Simulation summary

F5 Ga1 Ge1 (C2/c, no. 15) by r²SCAN => calculated band gap 4.73 eV
Cs2LiFeC6N6 (Fm-3m) by GGA-PBEsol => volume 17.8 Å³/atom; vs experiment: volume 18.46 Å³/atom (diffraction)
MoVTe4 (P-3m1), +1% biaxial strain in the (0001) plane by PBEsol+SOC => net moment 0.15 μB/atom
ZrV6Mn2 (C2/m) by rVV10 => density of states within about 0.2 eV of the Fermi level 1.098 states/eV per atom
calcium bismuth iodide Ca₂BiI (R-3m, no. 166) by GGA-PBEsol (remark: doubtful) => static permittivity 15.4
W4ReMo3Sn4 (Amm2), +1.5% biaxial strain in the (100) plane by r2SCAN+SOC => density of states within about 0.4 eV of the Fermi level 0.405 states/eV per atom
sodium beryllium lead phosphide Na₂BePbP₂ (P3m1, no. 156) by N12 => calculated band gap 0.33 eV
As2 In4 N1 Sb1 (P-4m2, no. 115) by MACE-MPA-0 (machine-learned potential) => volume 26.8 Å³/atom
vanadium nickel silicide VNi₂Si₃ (R3m, no. 160) by PET-OMat-S (machine-learned potential) (remark: without LO-TO splitting) => top optical phonon 358 cm-1
Nb-Mo compound Nb₅Mo (Cmmm, no. 65) by TM => volume 17.4 Å³/atom
carbon dioxide (Pbcn, no. 60) by HSE06+D3 => energy relative to the P42/mnm structure 4.30 meV/atom
ordered Rb₀.₄Na₀.₆Br (C2/m, no. 12), +1% uniaxial strain along [001], other dimensions held by r²SCAN => mean distance to the nearest neighbour 3.006 Å
Mg2 S1 Te6 Zn5 (Cm, no. 8) by GGA-PBEsol => mean electron mass 0.13 m_e
lanthanum phosphide La₂P (I4/mmm, no. 139), -2.25% biaxial strain in the (001) plane by DFT-LDA => volume 25.4 Å³/atom
rubidium manganese bromide Rb₂MnBr₄ (Fmmm, no. 69), +1% uniaxial strain along [001] by GGA-PBEsol => hole mass (harmonic mean over directions) 1.390 m_e, largest spin moment on one atom 4.179 μB, energy relative to the unstrained cell 0.238 meV/atom, uniaxial stress, positive in tension 0.282 GPa
ordered Sn₀.₅Ge₀.₅Te (P4/mmm, no. 123) by r²SCAN => bulk modulus 47 GPa